Simulation summary

In experiments on unstrained Te (trigonal, P3121), the highest zone-centre phonon is 140 cm⁻¹ (300 K, Raman scattering). Within SevenNet-0+D3(BJ) (machine-learned potential), trigonal Te (P3121) (+1% biaxial strain in the (10-10) plane) (remark: doubtful; without LO-TO splitting) is found to have an ω_max(Γ) of 123 cm-1.
Within PBE+rVV10L, Ta2O5 (tantalum(V) oxide) (Cmmm, no. 65) (+1% equibiaxial strain in (100), other strain components zero) is found to have a hole eff. mass (directional harmonic avg.) of 2.212 m_0.
Within PET-OMAD-S (machine-learned potential), a 2D form of TlBr (thallous bromide) (ε_biax = +3.2% in plane) is found to have a lowest optical-branch frequency at the BZ center (negative for an imaginary mode) of 20.51 cm-1.
Within PBEsol, Ag2MgS4Si (I-4, no. 82) ((001) biaxial strain, ε = +3%) is found to have a lattice parameter along the a axis of 5.774 Å, a c-axis length of 10.24 Å, a calculated density of 3.854 g/cm³, an average nearest-neighbor distance of 2.283 Å, a shortest Mg nearest-neighbour distance of 2.447 Å and a longest center-to-vertex distance in the Mg coordination polyhedron of 2.447 Å.
Experimentally, AlC3Nb4 (P63/mmc) has a = 3.13, c = 24.121 Å (powder, X-ray diffraction) and a density of 7.09 g/cm³ (413 MAX phase, theoretical density from lattice parameters). Within PBE, AlC3Nb4 (P6_3/mmc, no. 194) is found to have a lattice parameter along the a axis of 3.146 Å, a c-axis length of 24.29 Å, a calculated density of 6.935 g/cm³, an average nearest-neighbor distance of 2.285 Å, a shortest C nearest-neighbour distance of 2.165 Å and a longest center-to-vertex distance in the C coordination polyhedron of 2.256 Å.
Within HSE06@PBE, a 2D form of Ga6SSe2Te3 (remark: doubtful) is found to have an ionization potential (IP) of 5.96 eV.
Within PBE+SOC, CGePb2 (R3m, no. 160) (lattice fixed to that of Sn2CGe) is found to have an electronic density of states near the Fermi level (within about 0.2 eV) of 0.206 states/eV per atom and an average Fermi velocity of 4.838 10⁵ m/s.
In experiments on SSeSi (phase not stated), the density is 2.67 g/cm³ (orthorhombic, shock-synthesised, X-ray density). SSeSi (P3m1, no. 156) was studied in PBE+D3(BJ), where its calculated density equals 3.984 g/cm³, its average nearest-neighbor distance equals 2.375 Å, its lattice parameter along the a axis equals 3.376 Å, its c-axis length equals 5.875 Å and its average Si-site bond length (6 nearest neighbors) equals 2.389 Å.
Within MACE-MPA-0 (machine-learned potential), Mo3N4Nb (P-6m2, no. 187) (P-6m2 ordered phase, 6% dissimilar pairs) is found to have an energy relative to the P-3m1 ordering of -2.822 meV/atom.
Within r2SCAN, As3Ga7InP5 (Cm, no. 8) (remark: doubtful: it includes the strain energy of another functional's geometry) is found to have an enthalpy of formation of -0.46 eV/atom.
Within PBE, a 2D form of As2Se3 (arsenic(III) selenide) is found to have a conduction band minimum below the vacuum level of 4.74 eV.
Within PBEsol, AuAlO2 (R-3m) (at 3 GPa) (remark: doubtful) is found to have an electronic density of states near the Fermi level (within about 0.2 eV) of 0.053 states/eV per atom.
Sr2ZrHfO6 (Fm-3m) was studied in HSE06@PBE, where its theoretical Eg (direct) equals 5.393 eV.
Measurements on CsPbI3 (Pnma) find a volume of 44.39 Å³/atom (293 K, diffraction). CsPbI3 (caesium lead iodide) (Pm-3m, no. 221) was studied in PBEsol, where its mean atomic volume equals 48.5 Å³ per atom.
monoclinic barium bismuthate (C2/m, no. 12) (+2.4% equibiaxial strain in (010), other strain components zero) was studied in r2SCAN, where its strain energy equals 14.94 meV/atom and its mean in-plane stress σ∥ (positive = tensile) equals 6.011 GPa.
C3Hf4N (Cmmm, no. 65) (uniaxial [100] strain of +3%, laterally clamped) was studied in PBEsol, where its electronic density of states near the Fermi level (within about 0.2 eV) equals 0.170 states/eV per atom and its σ_uniaxial (tensile > 0) equals 14.62 GPa.
In3AlAs4 (P1) (Cm order with 42% unlike pairs) was studied in LDA, where its mean atomic volume equals 26.1 Å³ per atom.
C6Si5Sn (C2, no. 5) was studied in GFN1-xTB (tight binding), where its mean atomic volume equals 11.5 Å³ per atom.
AlGa2InO6 (Cm, no. 8) (+2% equibiaxial strain in (010), other strain components zero) was studied in PBE, where its electron band mass equals 0.24 m_0.
Within PBE, rock-salt lithium bromide (Fm-3m, no. 225) (external pressure of 1 GPa) is found to have an electron band mass of 0.34 m_0.
Within PBE+D3(BJ), a 2D form of GaN (gallium(III) nitride) (remark: without LO-TO splitting) is found to have an ω_max(Γ) of 755 cm-1.
Within PBEsol, CoNi4Pt3Si8 (Cm, no. 8) is found to have a mean atomic volume of 12.9 Å³ per atom.
Mg4SeTe3 (P3m1, no. 156) ((0001) biaxial strain, ε = -0.75%) was studied in PBE, where its low-frequency dielectric constant equals 8.0.
When C (phase not stated) is measured, the density is 2.25 g/cm³. Within rev-vdW-DF2, C (carbon) (R-3m, no. 166) (relaxed from R-3m polymorph 1) is found to have a lattice parameter along the a axis of 2.465 Å, a c-axis length of 20.55 Å, a calculated density of 2.213 g/cm³, an average nearest-neighbor distance of 1.423 Å and a smallest separation between any carbon atom and another atom of 1.423 Å.